{"formula": "TiCuGaAl", "sg": "Pmmm", "xc": "DFT-r2SCAN", "electron-phonon resistivity at 300 K [uOhm cm]": 12}
{"formula": "yttrium tantalum germanide (YTaGe)", "sg": "P4/nmm, no. 129", "xc": "DFT-r2SCAN", "electron-phonon resistivity at 300 K [uOhm cm]": 69}
{"formula": "ruthenium aluminide", "sg": "P2_13, no. 198", "lab value": "RuAl (Pm-3m): resistivity 14.3 μΩ cm (polycrystal, 300 K, van der Pauw)", "xc": "DFT-r2SCAN", "electron-phonon resistivity at 300 K [uOhm cm]": 57}
{"formula": "Ta2Sn intermetallic", "sg": "I4/mmm, no. 139", "xc": "DFT-PBEsol", "electron-phonon resistivity at 300 K [uOhm cm]": 20}
{"formula": "lanthanum platinum rhodium phosphide (La2PtRhP2)", "sg": "P-6m2, no. 187", "xc": "DFT-r2SCAN", "electron-phonon resistivity at 300 K [uOhm cm]": 34}
{"formula": "RuPd intermetallic", "sg": "P4/nmm, no. 129", "xc": "DFT-PBEsol", "electron-phonon resistivity at 300 K [uOhm cm]": 9}
{"formula": "SrHfPd2Al intermetallic", "sg": "I-4m2, no. 119", "xc": "DFT-r2SCAN", "remark": "doubtful", "electron-phonon resistivity at 300 K [uOhm cm]": 67}
{"formula": "ScAuGe", "sg": "P63mc", "case": "-0.5% uniaxial strain along [11-20]", "lab value": "unstrained ScAuGe (P63mc): resistivity 60 μΩ cm (polycrystal, 300 K)", "xc": "DFT-PBEsol", "remark": "doubtful", "electron-phonon resistivity at 300 K [uOhm cm]": 51}